Simulation summary

* CsBa4Sr2TiRu4O18 [P-3m1]: r2SCAN+rVV10 bulk elastic modulus 75 GPa
* Sr3Ga3Ge2SbO14 [P321], (10-10) surface: r²SCAN surface energy 1.04 J/m²
* NaMg2GaTe4 [I-4]: r2SCAN+rVV10 net spin moment 0.00 μB per atom
* Be13C5N2 [Pnma]: r²SCAN mean atomic volume 6.8 A^3/atom
* CaO2 [P42/mnm]: r²SCAN E_f -2.02 eV per atom [experimental value: CaO2 (tetragonal, I4/mmm): formation enthalpy -659 kJ/mol]
* AgFeS2 [Pna21], (100) surface, slab: large: the study of adsorption in HSE06 (starting from r2SCAN's structures) energy of adsorption of CO from the Heyd–Scuseria–Ernzerhof (HSE06) functional -0.24 eV
* BaNiAs2O7 [P-1]: r2SCAN+U mean atomic volume 14.0 A^3/atom
* BiAlTeO6 [P312]: r2SCAN with spin-orbit coupling VBM spin splitting (r2SCAN) 2 meV, spin splitting at the bottom of the conduction band with the r2SCAN meta-GGA 819 meV, valley splitting energy at the top of the valence band with the r2SCAN meta-GGA 2 meV
* TlCu3Al4O12 [Im-3], (100) surface: r²SCAN surface energy 2.05 J/m²
* Dy2Ni2Sn [Immm]: r²SCAN (remark: 4f moments left out) net spin moment 0.00 μB per atom
* Sc12Co6Pb [Im-3]: r²SCAN mean atomic volume 19.2 A^3/atom
* Ge9N10 [P63/m]: r²SCAN mean atomic volume 15.5 A^3/atom
* KSc21Te32 [P2/m]: r2SCAN+rVV10 mass per unit volume 5.16 g cm⁻³, energy relative to competing phases 28 meV per atom, cohesive energy per atom 4.56 eV per atom
* IrPtCu2Be4 [I4/mmm], H_i defect: r²SCAN (remark: in a cell of 16 atoms) E_bind (single H interstitial) -1.03 eV, ΔV on adding one H atom 2.8 Å³
* ZnInAl2AsSe4 [P1]: r2SCAN+rVV10 E_f -0.81 eV per atom
* ZrNbGe [P4/nmm], (001) surface: r²SCAN WF 2.81 eV
* LuBiMg2O6 [R3]: HSE06 calculated VBM–CBM gap 3.12 eV
* ScTi2VO6 [R3]: r²SCAN maximum on-site magnetic moment 1.93 μ_B, μ_0M_s 0.00 T, energetic preference for ferromagnetism over the lowest-lying alternative ordering -28 meV per magnetic atom
* Cd2Zn2PSe2Br [P1]: r2SCAN+rVV10 E_f -0.63 eV per atom
* TaNb2AuC2S [R3m]: GGA-PBEsol net spin moment 0.00 μB per atom
* SrSc5Ru4 [P4/nmm]: r²SCAN E_f -0.46 eV per atom
* HgSO4 [Pmn21]: r2SCAN+rVV10 calculated VBM–CBM gap 2.01 eV [experimental value: band gap 4.13 eV (298 K, UV-Vis-NIR transmittance)]
* PrAcAl2O6 [Fm-3m]: HSE06 (remark: 4f levels left out) calculated VBM–CBM gap 4.83 eV
* NaTa4Ni20Cu4Te4 [I4/mmm]: r2SCAN+rVV10 mass per unit volume 9.29 g cm⁻³, energy relative to competing phases 18 meV per atom, cohesive energy per atom 5.07 eV per atom, electronic density of states at the Fermi level N(E_F) 0.29 per eV per atom
* ε-InSe [P-6m2]: rev-vdW-DF2 mean atomic volume 29.8 A^3/atom
* Zn2P2S6 [C2/m], (011) surface: r²SCAN surface energy 0.14 J/m²
* CaAg3Zn2V2O12 [Pn-3], (100) surface: r²SCAN surface energy 0.79 J/m²
* KBa2AlO4 [Pnma]: r²SCAN shear modulus 25 GPa, modulus of elasticity 66 GPa
* ZnGaBr3 [P21/c]: HSE06 calculated min. direct gap 4.09 eV
* Be3B7N7Te3 [P1]: r²SCAN mass per unit volume 3.49 g cm⁻³, energy relative to competing phases 39 meV per atom, cohesive energy per atom 5.82 eV per atom
* Li2Ba2CdTe3F2 [Imm2]: r²SCAN net spin moment 0.00 μB per atom
* Sc4O4(OH)2S [R-3m]: vdW-DF-cx calculated VBM–CBM gap 2.10 eV